Computed values

[PBEsol] NaCl-type KI, at 2 GPa: K_0 = 22 GPa; vs experimental value: KI (Fm-3m) at ambient pressure: bulk modulus = 12.15 GPa (295 K, adiabatic)
[PBEsol] Na3As-type Li3P, +1% biaxial strain in the (11-20) plane: K_0 = 39 GPa; vs experimental value: Li3P (hexagonal Na3As-type, P63/mmc): bulk modulus = 30 GPa (powder, 300 K, XRD pressure-volume data)
[PBEsol] rhombohedral TlBiTe2 (space group R-3m): K_0 = 35 GPa
[PET-OMat-S (machine-learned potential)] hexagonal NbW2CN2 (space group P-6m2): K_0 = 345 GPa
[PBEsol] tetragonal BaPbW2O8 (space group I-4): K_0 = 69 GPa
[PBEsol] BaPb3Se4 (space group Pm-3m): K_0 = 49 GPa
[PBEsol] SiGe3O8 (space group Immm): K_0 = 243 GPa
[PBEsol] hexagonal KSnP (space group P63mc): K_0 = 31 GPa
[PBEsol] layered LiRhO2 (space group R-3m): K_0 = 131 GPa
[PBEsol] trigonal TiTaCN (space group P3m1): K_0 = 305 GPa
[PBEsol] AgBiS2 (space group R-3m): K_0 = 76 GPa
[PBEsol] trigonal CaCd2P2 (space group P-3m1): K_0 = 64 GPa